Simulation summary

| Crystal | Space group | Case | Theory | Remark | Mean atomic volume [Å³ per atom] | expt. |
|---|---|---|---|---|---|---|
| Co₃Ge | Pm-3m | - | MACE-MPA-0 (machine-learned potential) | - | 11.3 | - |
| rock-salt BaO | Fm-3m | - | DFT-PBEsol | - | 20.7 | - |
| Zn₂Cd₂Se₃Te | Pm | - | SevenNet-l3i5 (machine-learned potential) | - | 28.2 | - |
| TaVCN | P6₃mc | - | AM05 | - | 9.9 | - |
| AgCuCdSiTe₄ | I-4 | (110) plane strained biaxially by -1% | CAM-B3LYP+SOC | - | 30.0 | - |
| Ba₂NiZn | R3m | - | vdW-DF3-opt2 | - | 33.7 | - |
| LaSeO₃F | P-1 | under uniaxial strain of -1.5% in the [001] direction | DFT-PBEsol | - | 18.9 | - |
| K₂PdS₂ | Immm | - | DFT-PBEsol | - | 23.4 | - |
| GaBr | C2/m | - | DFT (LDA) | - | 29.8 | - |
| MoGe₂ | P6₂22 | - | DFT (LDA) | - | 14.5 | MoGe2 (Pnma): volume 15.65 Å³/atom (diffraction) |
| Mg₃Y | I4/mmm | - | optPBE-vdW | - | 24.9 | - |
| RbLiZrF₆ | P312 | - | DFT (LDA) | - | 15.9 | - |
| Cr2P2O7 | C2/m | - | MACE-MPA-0 (machine-learned potential) | not the ground state | 12.1 | Cr2P2O7 (C2/c): volume 11.83 Å³/atom (140 K, diffraction) |
| ScBiS₂ | C2/c | under uniaxial strain of -2.4% in the [010] direction | DFT-PBEsol | - | 23.6 | - |
| Al4AsSb3 | I-42m | - | DFT-PBEsol | - | 27.5 | - |
| HfWSi₂C₄ | P3m1 | - | AM05 | - | 12.1 | - |